According to r2SCAN, ZnNa2SiSe4 (I-42m) has a cell volume per atom of 22.7 A^3/atom.
According to PBEsol, ordered Ga0.25Al0.75As0.5Sb0.5 (Cm) has a S-wave velocity of the polycrystalline material of 2.786 km s⁻¹ and a Debye temperature (elastic) of 312.2 K.
At the AM05 level, ZnTa2O6 (zinc tantalate) (Imm2) shows a formation energy per atom of -2.52 eV per atom.
In the lab, unstrained TiAl3 (phase not stated) shows a band gap of 0 eV (metallic, no gap). According to HISS+SOC, TiAl3 (titanium trialuminide) (Pm-3m) (lattice fixed to that of TiRu3) has a calculated band gap Eg of 0.00 eV.
At the r2SCAN level, ordered Al0.25In0.75Sb (P-43m) (remark: doubtful: two programs disagree under PBEsol) shows an average κL at 300 K of 13.19 W/(m K) and a lattice thermal conductivity (κxx + κyy + κzz)/3 at 300 K with one isotope per element of 13.27 W/(m K).
According to rVV10, SbPTeSe2 (Cm) has a frequency of the highest optical mode at Γ in the computed cell of 307.3 cm^-1.
At the PET-OMat-S (machine-learned potential) level, ordered Ga2Te0.5S1.5Se (Cm) shows a Debye temperature (elastic) of 218.4 K.
Measurements on unstrained RuSr2H6 (Fm-3m) find a volume of 12.19 Å³/atom (diffraction). At the LDA level, RuSr2H6 (Fm-3m) ((001) in-plane biaxial strain of +3%) shows a cell volume per atom of 12.0 A^3/atom.
At the LDA level, ordered Mg0.375Hg0.375Zn0.25O (P4mm) (remark: doubtful: it includes the strain energy of another functional's geometry) shows a formation energy per atom of -1.47 eV per atom.
At the r2SCAN level, LiZrIrPb (F-43m) (remark: doubtful: two programs disagree under PBEsol) shows an average electron effective mass of 0.84 m0.
According to HSE06, MoCo2VTa2 (C2/m) has a minimum optical phonon frequency ω_min at the Γ point (imaginary modes negative) of 65.95 cm^-1.
According to r2SCAN, GaInNSb (Pmn21) has a formation energy per atom of 0.00 eV per atom.
Experiment gives YRbS2 (R-3m) a volume of 26.95 Å³/atom (302 K, diffraction). At the PET-OMAD-S (machine-learned potential) level, YRbS2 (P-3m1) shows a cell volume per atom of 26.7 A^3/atom.
According to r2SCAN, B1 zinc(II) selenide ((001) plane strained biaxially by +3%, remaining dimensions unchanged) has a N(E) within ~0.2 eV of EF of 0.297 states/eV per atom, an avg. Fermi velocity vF of 3.905 10⁵ m/s, an E_strained − E_unstrained of 17.40 meV/atom and a mean biaxial stress (tension positive) of 4.541 GPa.
At the HSE12s level, Y3Sc2Ga2N7 (I4/mmm) shows an average electron effective mass of 0.28 m0.
At the optPBE-vdW level, Ga2AlP2As (P-3m1) (at 3 GPa) shows a cell volume per atom of 17.5 A^3/atom.
According to r2SCAN, SnY (Cmcm) (remark: without LO-TO splitting) has an ω_max(Γ) of 177 cm^-1.
According to LDA, InTiSi (Cmcm) has a N(E) within ~0.2 eV of EF of 0.507 states/eV per atom.
According to HSE06, SnPtNb6 (Pm-3) has a N(E) within ~0.2 eV of EF of 1.162 states/eV per atom.
In experiments on MoS2 (molybdenite, P63/mmc), the density is 4.9 g/cm³. According to rVV10, MoS2 (molybdenum(IV) sulfide) (R-3m) has a density of 4.821 g/cm³, a mean NN distance of 2.453 Å, a lattice parameter a of 3.227 Å, a unit cell dimension c of 18.34 Å and a ⟨d⟩ from the Mo site to its 6 NNs of 2.453 Å.
At the LDA level, Al2LuY (P4/mmm) shows a N(E) within ~0.4 eV of EF of 0.417 states/eV per atom and an enthalpy of mixing ΔH_mix from the Pm-3m end members YAl and LuAl of 7.823 meV/atom.
According to PBEsol, Ga2InNPAs (P1) has a cell volume per atom of 19.0 A^3/atom.
According to PET-OMat-S+D3(BJ) (machine-learned potential), SrGeN2 (I-42d) has an arithmetic mean of the Voigt and Reuss shear moduli of 57.31 GPa, a VRH Young's modulus of 147.5 GPa, an elastic stiffness c11 of 270.5 GPa, an elastic stiffness c12 of 64.74 GPa, an elastic stiffness c13 of 80.18 GPa and an elastic stiffness c33 of 118.9 GPa.
At the r2SCAN level, Y2SiGeO7 (P21/m) shows a cell volume per atom of 13.2 A^3/atom.
According to r2SCAN, Sc2Sr2O5 (C2/m) (at p = 10 GPa) has a lattice parameter a of 11.23 Å, a b lattice parameter of 4.014 Å, a unit cell dimension c of 6.338 Å, a density of 4.863 g/cm³, a mean NN distance of 2.126 Å and a shortest bond length from Sr to its first coordination sphere of 2.398 Å.
At the PBEsol level, Si3C (C2/m) shows a N(E) within ~0.2 eV of EF of 0.263 states/eV per atom.
According to PET-OMAD-S (machine-learned potential), FeB-type hafnium monoboride (Pnma) has a cell volume per atom of 12.7 A^3/atom.
At the PBEsol level, delafossite CuInO2 (R-3m) (+1.5% uniaxial strain along [11-20], other dimensions held) shows a calculated direct gap Eg,dir of 0.644 eV.
According to evGW0@r2SCAN, K2AuAs (Cmcm) has a calculated direct gap Eg,dir of 1.846 eV.
In the lab, unstrained ZnO (phase not stated) shows a band gap of 3.37 eV (bulk literature value). At the TASK level, ZnO (zinc(II) oxide) (R3m) (+4.5% axial strain in the [0001] direction) shows a calculated band gap Eg of 1.95 eV.
According to r2SCAN, ordered Al0.6Ga0.4As (R3m) has a S-wave velocity of the polycrystalline material of 3.258 km s⁻¹ and a Debye temperature (elastic) of 379.4 K.
According to r2SCAN, Zn3Au2La (P6/mmm) has a phonon-limited in-plane resistivity ρab at 300 K of 42.23 μΩ cm, a phonon-limited resistivity along the c axis at 300 K of 23.98 μΩ cm, an electron-phonon interaction constant lambda of 0.979 and an electronic MFP λe (T = 300 K) of 4.350 nm.